Simulation summary

Experiment gives Ca2GeO4 (Pnma) a volume of 14.46 Å³/atom (295 K, diffraction).
Q: What does HSE06 hybrid DFT give for K2NiF4-type dicalcium germanate (space group I4/mmm, no. 139)?
A: The volume is 12 Å³/atom.

Measurements on Ba2In2O5 (Ima2) find an optical gap of 2.94 eV (at an unstated temperature, by diffuse reflectance spectroscopy, on a polycrystal).
Q: What does vdW-DF2 give for a neutral In vacancy in monoclinic barium indium oxide (space group C2/c, no. 15) (supercell of 36 atoms) (remark: doubtful)?
A: The calculated widest gap near the Fermi level is 0.213 eV.

Q: What does r2SCAN meta-GGA give for a neutral Ga-on-In antisite defect (site 1 of 6) in monoclinic In₆GaP₆Sb (space group Cm, no. 8) (supercell of 42 atoms)?
A: The mean outward shift of the defect site's first shell of neighbours is -0.144 Å and the largest shift of a host atom is 0.159 Å.

Q: What does GGA-PBEsol give for HfTiPd4Al2 (space group P-6m2)?
A: The bulk modulus is 167 GPa.

Task: estimate the GGA-PBEsol result for orthorhombic plutonium monosilicide(001) (space group Pnma, no. 62) (film thickness 11.2 Å).
Answer: density of states within about 0.2 eV of the Fermi level 3.235 states/eV per atom and spin polarisation near the Fermi level 87.46 %

Q: What does r2SCAN meta-GGA give for monoclinic Ga₆Te₃S₂ (space group C2/m, no. 12)?
A: The density of states within about 0.4 eV of the Fermi level is 0.320 states/eV per atom.

Q: What does r2SCAN meta-GGA give for C substituting for O (site 1 of 2) in orthorhombic perovskite scandium orthoaluminate (doped with 8.33% carbon)?
A: The net spin moment of the cell is 2 μB.

Q: What does GGA-PBEsol give for L12 MgPt₃(111) (film thickness 11.3 Å)?
A: The work function is 4.9 eV.